Calculated properties

| crystal | space group | case | experiment | theory | remark | result |
|---|---|---|---|---|---|---|
| zinc-blende magnesium selenide | - | - | - | PBE+U | - | C44 23.76 GPa; Poisson's ratio (Voigt–Reuss–Hill average) 0.339; longitudinal wave speed c_L in a polycrystal 4.590 km s⁻¹; polycrystalline transverse sound velocity 2.263 km s⁻¹; Θ_D (elastic) 252.5 K |
| SrIn2SbP | P63mc, No. 186 | using the CaIn2SbP cell parameters | - | MACE-MPA-0 (machine-learned potential) | - | C44 23.99 GPa; Poisson's ratio (Voigt–Reuss–Hill average) 0.325; longitudinal wave speed c_L in a polycrystal 3.826 km s⁻¹; polycrystalline transverse sound velocity 1.947 km s⁻¹; Θ_D (elastic) 211.0 K |
| Hg2SeTe | P3m1, No. 156 | - | - | PBEsol | doubtful | C44 11.17 GPa; Poisson's ratio (Voigt–Reuss–Hill average) 0.373; longitudinal wave speed c_L in a polycrystal 2.800 km s⁻¹; polycrystalline transverse sound velocity 1.261 km s⁻¹; Θ_D (elastic) 133.6 K |
| CsTi2P2 | I4/mmm, No. 139 | - | - | PET-OMat-S (machine-learned potential) | - | C44 8.38 GPa; Poisson's ratio (Voigt–Reuss–Hill average) 0.288; longitudinal wave speed c_L in a polycrystal 3.777 km s⁻¹; polycrystalline transverse sound velocity 2.062 km s⁻¹; Θ_D (elastic) 227.9 K |
| Ga3P2As | I-4m2, No. 119 | using the In3P2As cell parameters | - | r2SCAN | - | C44 24.32 GPa; Poisson's ratio (Voigt–Reuss–Hill average) 0.013; longitudinal wave speed c_L in a polycrystal 4.096 km s⁻¹; polycrystalline transverse sound velocity 2.876 km s⁻¹; Θ_D (elastic) 311.3 K |
| Ta2Nb2CN3 | P3m1 | - | - | PET-OMat-S (machine-learned potential) | - | C44 149.5 GPa |
| SrCd2F6 | P-3m1, No. 164 | - | - | SevenNet-l3i5 (machine-learned potential) | - | C44 35.82 GPa; Poisson's ratio (Voigt–Reuss–Hill average) 0.359; longitudinal wave speed c_L in a polycrystal 4.754 km s⁻¹; polycrystalline transverse sound velocity 2.230 km s⁻¹; Θ_D (elastic) 304.6 K |
| TiSi4C5 | I-4m2, No. 119 | - | - | PET-OMat-S (machine-learned potential) | - | C44 66.26 GPa |
| Sc2Mn2N3Cl3 | P-6m2 | - | - | PET-OMat-S (machine-learned potential) | - | C44 12.85 GPa |
| Ga3PAsSb | P3m1 | - | - | PET-MAD-S 1.6 (machine-learned potential) | - | C44 35.16 GPa |
| Co3PdSi4 | R3, No. 146 | - | - | SevenNet-l3i5 (machine-learned potential) | - | C44 45.42 GPa |
| gold (Au) | Fm-3m, No. 225 | - | C44 41.5 GPa (single crystal) | SCAN | - | C44 19.78 GPa |
| EuSiSb2 | P3m1, No. 156 | - | - | MACE-MPA-0 (machine-learned potential) | - | C44 1.15 GPa; Poisson's ratio (Voigt–Reuss–Hill average) 0.432 |
| PtIrAl | P3m1, No. 156 | - | - | PET-OMat-S (machine-learned potential) | - | C44 71.78 GPa; Poisson's ratio (Voigt–Reuss–Hill average) 0.311; longitudinal wave speed c_L in a polycrystal 4.651 km s⁻¹; polycrystalline transverse sound velocity 2.437 km s⁻¹; Θ_D (elastic) 331.2 K |
| CSi7 | P-4m2, No. 115 | - | - | GFN1-xTB (tight binding) | - | C44 66.92 GPa; Poisson's ratio (Voigt–Reuss–Hill average) 0.287; empirical Vickers hardness estimate 7.971 GPa; longitudinal wave speed c_L in a polycrystal 8.767 km s⁻¹; polycrystalline transverse sound velocity 4.791 km s⁻¹; Θ_D (elastic) 597.9 K |
| HfTi2TaN4 | P3m1, No. 156 | - | - | PET-OMAD-S (machine-learned potential) | - | C44 117.8 GPa; Poisson's ratio (Voigt–Reuss–Hill average) 0.266; longitudinal wave speed c_L in a polycrystal 6.598 km s⁻¹; polycrystalline transverse sound velocity 3.723 km s⁻¹; Θ_D (elastic) 570.5 K |
| FeCo3PtNi3 | P4mm, No. 99 | - | - | PET-OMat-S (machine-learned potential) | - | C44 128.9 GPa |
| Ga2SeS | R3m, No. 160 | - | - | PET-OMAD-S+D3(BJ) (machine-learned potential) | - | C44 15.26 GPa |
| NiAs-type platinum monobismuthide | - | - | Debye temperature 158 K (from the low-temperature heat capacity, on a single crystal) | PET-OMat-S (machine-learned potential) | - | C44 27.05 GPa; Poisson's ratio (Voigt–Reuss–Hill average) 0.370; longitudinal wave speed c_L in a polycrystal 3.223 km s⁻¹; polycrystalline transverse sound velocity 1.462 km s⁻¹; Θ_D (elastic) 171.1 K |
| W8CoCuSi2 | P422, No. 89 | - | - | SevenNet-0 (machine-learned potential) | - | C44 73.43 GPa |
| Bi2FeAlO6 | R3, No. 146 | - | - | MACE-MPA-0 (machine-learned potential) | not the ground state | C44 41.17 GPa; Poisson's ratio (Voigt–Reuss–Hill average) 0.300; longitudinal wave speed c_L in a polycrystal 4.592 km s⁻¹; polycrystalline transverse sound velocity 2.456 km s⁻¹; Θ_D (elastic) 353.2 K |
| Na2TaNbO6 | R3 | - | - | SevenNet-0 (machine-learned potential) | - | C44 40.46 GPa; Poisson's ratio (Voigt–Reuss–Hill average) 0.299; longitudinal wave speed c_L in a polycrystal 5.677 km s⁻¹; polycrystalline transverse sound velocity 3.038 km s⁻¹; Θ_D (elastic) 436.5 K |
| Zr3Si3N8 | P-6, No. 174 | - | - | PET-OMat-S (machine-learned potential) | - | C44 33.78 GPa; Poisson's ratio (Voigt–Reuss–Hill average) 0.371; longitudinal wave speed c_L in a polycrystal 6.672 km s⁻¹; polycrystalline transverse sound velocity 3.023 km s⁻¹; Θ_D (elastic) 422.9 K |
| InAl2Sb3 | P3m1, No. 156 | - | - | MACE-MPA-0 (machine-learned potential) | - | C44 18.66 GPa; Poisson's ratio (Voigt–Reuss–Hill average) 0.299; empirical Vickers hardness estimate 3.249 GPa; longitudinal wave speed c_L in a polycrystal 4.022 km s⁻¹; polycrystalline transverse sound velocity 2.152 km s⁻¹; Θ_D (elastic) 225.8 K |